Computed values

| Formula | Symmetry | Case | experimental value | Method | Remark | Result |
|---|---|---|---|---|---|---|
| HfSn2S5Se | - | sheet, -2.4% biaxial strain in its plane | - | PBE | - | ionization potential 5.88 eV |
| Li2MnF6 | P42/mnm | -2.4% biaxial strain in the (001) plane | - | PBEsol | - | magnetic moment per atom 0.33 μB per atom |
| Mg2Zn | P-62m | - | - | BLYP | doubtful: it includes the strain energy of another functional's geometry | energy relative to the P-6m2 phase -6.68 meV per atom |
| WC-type NbN | P-6m2 | +1% uniaxial strain along [0001] | - | LDA | without LO-TO splitting | highest phonon wavenumber at q = 0 (without LO–TO splitting) 544 1/cm |
| Mo<sub>6</sub>InS<sub>8</sub> | R-3 | -2.25% biaxial strain in the (0001) plane, other dimensions held | - | GFN1-xTB (tight binding) | - | density of states within about 0.4 eV of the Fermi energy 0.673 states/eV per atom; E(ε) − E(0) 10.61 meV per atom; average of the two in-plane principal stresses (tension taken as positive) -4.781 GPa |
| TaNbW<sub>5</sub>Mo | R3m | +1.6% biaxial strain in the (0001) plane, other dimensions held | - | r2SCAN | - | E(ε) − E(0) 15.41 meV per atom; average of the two in-plane principal stresses (tension taken as positive) 9.428 GPa |
| NbWMo<sub>2</sub> | Fm-3m | - | - | LDA | - | density of states within about 0.2 eV of the Fermi energy 0.471 states/eV per atom; Fermi velocity averaged over the Fermi surface 7.023 10⁵ m/s |
| MgGaAlO4 | Imma | +2% biaxial strain in the (001) plane | - | PET-OMAD-S (machine-learned potential) | - | E(ε) − E(0) 5.380 meV per atom; average of the two in-plane principal stresses (tension taken as positive) 4.138 GPa |
| BaHfS<sub>3</sub> | P3m1 | - | - | PBEsol | - | frequency of the lowest Γ-point optical mode (negative values denote imaginary frequencies) 74.70 1/cm |
| GaAl2As3 | Imm2 | at 3 GPa | - | GLLB-SC | - | computed bandgap energy 2.36 eV |
| LiIrGa<sub>2</sub> | Fm-3m | - | volume = 13.53 Å³/atom (diffraction) | PW91 | - | atomic volume 14.2 Å³ per atom |
| BaSrZrTiO<sub>6</sub> | Pmmm | -2.4% uniaxial strain along [010], other dimensions held | - | PBE | doubtful | hole effective mass (harmonic mean over directions) 1.292 m_0 |